Task: estimate the PET-OMat-S (machine-learned potential) result for SrZrPd2 (space group P4/mmm).
Answer: formation energy -0.61 eV/atom

Task: estimate the HSE06+BSE result for SrHOBr (space group P63mc).
Answer: refractive index at 589 nm with excitons 1.867

Task: estimate the r2SCAN meta-GGA result for Ag2TeS3 (space group Cc).
Answer: volume 23.7 Å³/atom
When Ag2TeS3 (Cc) is measured, the volume is 22.90 Å³/atom (diffraction).

Task: estimate the r2SCAN meta-GGA result for B5P2AsBi2 (space group C2) (at 5 gigapascals).
Answer: static dielectric constant 12.3